DFT (r2SCAN) gives La$_{5}$BiTe$_{4}$ in I4/mmm, tetragonal a phonon cutoff energy of 18 meV.
r2SCAN + SOC gives electrons in Hg4CdTeSe4 in I-4m2 (remark: The undoped crystal's own electrons and holes change the coefficient by 10 μV/K or more up to 10¹⁸ per cm³ at 300 K, up to 10¹⁹ at 600 K and up to 10¹⁹ at 900 K, and the second set's often at heavier doping and lower temperature too. Those values hang on the gap, and on giving electrons and holes the same relaxation time. r2SCAN can close a real gap) a peak thermoelectric power factor per relaxation time at room temperature of 1.2 ×10¹⁰ W/(m K² s), a peak thermoelectric power factor per relaxation time at 600 K of 2.9 ×10¹⁰ W/(m K² s) and a peak thermoelectric power factor per relaxation time at 900 K of 5.0 ×10¹⁰ W/(m K² s).
HSE06 + SOC predicts that hole carriers in Al$_{4}$SiO$_{8}$ in C2/m, monoclinic (remark: The holes are so heavy that they may hop rather than move in bands, which the calculation assumes) has a peak thermoelectric power factor per relaxation time at room temperature of 8.0 ×10¹⁰ W/(m K² s), a peak thermoelectric power factor per relaxation time at 600 K of 13 ×10¹⁰ W/(m K² s) and a peak thermoelectric power factor per relaxation time at 900 K of 16 ×10¹⁰ W/(m K² s).
DFT (r2SCAN) gives A15 Mo$_{3}$Ge in Pm-3n, cubic a phonon energy at 50% accumulation of the 77 K electrical resistivity of 21 meV.
r2SCAN+U gives Cu$_{2}$CoCrO$_{4}$ in P-3m1, trigonal an average on-site force constant of Cu of 174 N/m, an average on-site force constant of Co of 474 N/m, an average on-site force constant of Cr of 400 N/m and an average on-site force constant of O of 290 N/m.
r2SCAN+rVV10 gives HgSbP in P3m1, trigonal (T = 300 K) a 100 × F$_{cubic}$/F$_{harmonic}$ at classical thermal displacements of 25, a percentage contribution of four-phonon processes to the scattering of heat-carrying phonons of 19 and a tunnelling contribution as a percentage of thermal conductivity of 6.
r2SCAN+rVV10 predicts that Tl$_{3}$VS$_{4}$ in I-43m, cubic has a cell volume per atom of 26.4 Å³/atom. In the lab, it shows a volume of 26.41 Å³/atom (diffraction).
r2SCAN+rVV10 predicts that K$_{2}$PtAs$_{2}$ in Cmcm, orthorhombic has a F$_{vib}$ including zero-point energy at 50 K of 21 meV/atom, a F$_{vib}$ including zero-point energy at 100 K of 14 meV/atom, a F$_{vib}$ including zero-point energy at 200 K of -14 meV/atom, a F$_{vib}$ including zero-point energy at 298 K of -53 meV/atom, a F$_{vib}$ including zero-point energy at 600 K of -217 meV/atom and a F$_{vib}$ including zero-point energy at 1000 K of -495 meV/atom.
DFT (r2SCAN) predicts that Cu$_{2}$InBS$_{4}$ in I-4, tetragonal has a root-mean-square displacement of sulfur along the c axis at 298 K of 0.087 Å and an rms displacement of S perpendicular to c at 298 K of 0.085 Å.
r2SCAN+rVV10 predicts that Al4(P2S6)3 in C2 has an average frequency weighted by the Al partial VDOS of 260 cm⁻¹, an average frequency weighted by the P partial VDOS of 418 cm⁻¹ and an average frequency weighted by the S partial VDOS of 258 cm⁻¹.
r2SCAN+U predicts that MnCrF$_{5}$ in C2/c, monoclinic (T = 300 K) has a median heat-carrier MFP of 1.6 nm, a median velocity of the phonons responsible for heat conduction of 2.8 km s⁻¹ and a median phonon lifetime (heat-carrying modes) of 0.58 ps.
hybrid DFT (HSE06) predicts that NaAg(NO$_{2}$)$_{2}$ in Fdd2, orthorhombic has an ε$_{∞}$ of 2.58, an optical index n of 1.60, an optical birefringence of 0.289, a below-gap reflectance of 0.054 and a high-frequency polarizability α$_{∞}$ of 9.02 Å³ per formula unit.